## CoIrSi2 (space group No. 31)
PET-OMat-S (machine-learned potential) results
remark: without LO-TO splitting
ω_max(Γ): 474 1/cm

## SiSn (space group P63mc), -2% biaxial strain in the (0001) plane
r2SCAN results
remark: without LO-TO splitting
ω_max(Γ): 363 1/cm

## In2O3 (space group No. 60), +1.5% equibiaxial strain in (001)
r2SCAN results
remark: without LO-TO splitting
ω_max(Γ): 617 1/cm
experiment: unstrained In2O3 (cubic bixbyite, Ia-3): highest zone-centre phonon = 628 cm⁻¹ (powder, 300 K, Raman scattering)

## orthorhombic perovskite MgTiO3 (space group Pnma)
HSE06 results
remark: without LO-TO splitting
ω_max(Γ): 814 1/cm
experiment: MgTiO3 (R-3): highest zone-centre phonon = 714 cm⁻¹ (powder, 293 K, Raman spectroscopy)